First-principles data

## Be$_2$HgZn$_2$Se$_5$ (R3m, rhombohedral), +0.75% [11$\bar{2}$0] uniaxial strain
DFT-r2SCAN results
volume: 21.8 A^3/atom

## Sr$_2$NiSO$_6$ (I4/m, tetragonal)
DFT-PBEsol results
volume: 10.6 A^3/atom

## C$_2$H$_6$Se$_6$ (P2$_1$/c, monoclinic)
r²SCAN+D3(BJ) results
volume: 18.6 A^3/atom

## Lu$_6$TeO$_{12}$ (R$\bar{3}$, rhombohedral)
DFT-PBEsol results
volume: 12.8 A^3/atom

## C$_6$H$_{10}$S$_6$ (C2, monoclinic), at a pressure of 6 GPa
HSE06+D3(BJ) results
volume: 10.2 A^3/atom

## Ru3Ni (Pmm2), -1.5% biaxial strain in the (001) plane
DFT-PBEsol results
volume: 12.5 A^3/atom

## CsCl-type NiGa
rev-vdW-DF2 results
volume: 12.1 A^3/atom
experiment: volume = 12.02 Å³/atom (diffraction)

## Nb$_2$VN$_3$ (R32, rhombohedral), +2.4% [1$\bar{1}$00] uniaxial strain
DFT-r2SCAN results
volume: 10.3 A^3/atom

## NiSiP$_2$ (Ima2, orthorhombic)
SG4 results
volume: 16.5 A^3/atom

## SiGe (P$\bar{6}$m2, hexagonal), -0.75% equibiaxial strain in (10$\bar{1}$0)
Tersoff (force field) results
volume: 21.0 A^3/atom

## wurtzite-stannite Cu2ZnGeS4 (Pmn21), +0.8% uniaxial strain along [010]
DFT-PBEsol results
volume: 18.4 A^3/atom

## TiRhCoCd (F-43m)
DFT-PBEsol results
volume: 14.2 A^3/atom

## Sn3Sb4 (P-43m), at 2 GPa
DFT (LDA) results
volume: 31.1 A^3/atom

## InAlB$_2$P$_4$ (I$\bar{4}$2m, tetragonal)
DFT-PBEsol results
volume: 16.6 A^3/atom

## Ba$_2$SrI$_6$ (P$\bar{6}$2m, hexagonal), +0.8% [11$\bar{2}$0] uniaxial strain
vdW-DF-cx results
volume: 39.2 A^3/atom

## Ga$_4$NP$_2$As (Pm, monoclinic)
GFN1-xTB (tight binding) results
volume: 20.3 A^3/atom

## TaTi$_2$S$_2$Se$_4$ (P3m1, trigonal)
rev-vdW-DF2 results
volume: 21.5 A^3/atom

## Rh$_4$Zn$_3$Sn (I4/mmm, tetragonal)
SCAN+rVV10 results
volume: 13.8 A^3/atom

## CaRh$_3$Si$_2$ (P6/mmm, hexagonal)
DFT-r2SCAN results
volume: 16.1 A^3/atom

## stumpflite (PtSb)
DFT-r2SCAN results
volume: 20.9 A^3/atom
experiment: volume = 20.20 Å³/atom (diffraction)

## Ni$_3$PdAu$_4$Bi$_8$ (P$\bar{3}$m1, trigonal)
DFT-r2SCAN results
volume: 23.0 A^3/atom

## MgHg$_2$Be$_2$Te$_5$ (R3m, rhombohedral)
DFT-PBEsol results
volume: 29.2 A^3/atom

## Cu$_3$Se$_2$ (R32, rhombohedral)
PET-MAD-S 1.6 (machine-learned potential) results
volume: 16.8 A^3/atom
experiment: Cu3Se2 (P-421m): volume = 17.54 Å³/atom (diffraction)

## WMoP2As2 (Cm)
DFT-PBEsol results
volume: 15.5 A^3/atom